germanium(IV) fluoride (space group #217)
functional: DFT (LDA)
volume: 13.5 Å³ per atom
measured: volume = 16.50 Å³/atom (diffraction)

zinc metatitanate (space group #161), using the ZnSnO3 cell parameters
functional: PBEsol+U
computed band gap: 3.35 eV
measured: unstrained ZnTiO3 (R-3): band gap = 3.1 eV

La6Sb2Se3S (space group #5)
functional: r2SCAN+D4+SOC
remark: doubtful: it includes the strain energy of another functional's geometry
energy of formation: -2.05 eV per atom

Y3InS6 (space group R3)
functional: MS1
volume: 24.9 Å³ per atom